DFT results

Cd2Ga3Al3 [P-4m2]; PET-MAD-S 1.6 (machine-learned potential) (remark: without LO-TO splitting); highest optical phonon frequency at Γ: 219 1/cm
SrAl2PbO6 [R32]; MACE-MPA-0 (machine-learned potential) (remark: without LO-TO splitting); highest optical phonon frequency at Γ: 678 1/cm
AsBrCd₂ [P3m1, No. 156]; PET-OMat-S (machine-learned potential) (remark: without LO-TO splitting); highest optical phonon frequency at Γ: 199 1/cm
TiTaRuCo [P4mm]; PET-OMat-S (machine-learned potential) (remark: without LO-TO splitting); highest optical phonon frequency at Γ: 282 1/cm
tetragonal WSi2 [I4/mmm], -2.4% biaxial strain in the (001) plane, other dimensions held; MACE-MPA-0 (machine-learned potential) (remark: without LO-TO splitting); highest optical phonon frequency at Γ: 438 1/cm; vs measured: WSi2 (I4/mmm): highest zone-centre phonon 450 cm⁻¹ (film, Raman scattering)
CoLuRh [Imma, No. 74]; PET-OMat-S (machine-learned potential) (remark: without LO-TO splitting); highest optical phonon frequency at Γ: 268 1/cm
LiZnPS4 [I-4], at 0.5 GPa; DFT-PBE (remark: without LO-TO splitting); highest optical phonon frequency at Γ: 531 1/cm
NiAs-type CuSn; DFT (LDA) (remark: without LO-TO splitting); highest optical phonon frequency at Γ: 259 1/cm
LiSbSe₂, free-standing 2D crystal, +1% equibiaxial in-plane strain; DFT-PBEsol (remark: without LO-TO splitting); highest optical phonon frequency at Γ: 283 1/cm
AgAlSSe [I2₁2₁2₁, No. 24], -1% biaxial strain parallel to (001); DFT-PBEsol (remark: without LO-TO splitting); highest optical phonon frequency at Γ: 422 1/cm
ordered In₀.₅Ga₀.₅N [P3m1, No. 156]; PET-OMAD-S (machine-learned potential) (remark: without LO-TO splitting); highest optical phonon frequency at Γ: 671 1/cm
Hg₄SSe₂Te [Cm, No. 8]; Stillinger-Weber (force field) (remark: without LO-TO splitting); highest optical phonon frequency at Γ: 332 1/cm
t-zirconium(IV) oxide, +3.6% strain along [110], no Poisson relaxation; DFT-PBEsol (remark: without LO-TO splitting); highest optical phonon frequency at Γ: 621 1/cm; vs measured: unstrained ZrO2 (tetragonal, P42/nmc): highest zone-centre phonon 648 cm⁻¹ (powder, Raman spectroscopy)
BiInSe₂Te [R3m, No. 160]; PET-OMAD-S+D3(BJ) (machine-learned potential) (remark: without LO-TO splitting); highest optical phonon frequency at Γ: 208 1/cm
tetragonal barium metatitanate [P4mm, No. 99], -0.75% biaxial strain parallel to (001); DFT-PBE (remark: without LO-TO splitting); highest optical phonon frequency at Γ: 592 1/cm; vs measured: unstrained BaTiO3 (P4mm): highest zone-centre phonon 515 cm⁻¹ (single crystal, Raman)
2H-plumbous iodide; rev-vdW-DF2 (remark: without LO-TO splitting); highest optical phonon frequency at Γ: 110 1/cm; vs measured: PbI2 (P-3m1): highest zone-centre phonon 93.97 cm⁻¹ (film, Raman spectroscopy)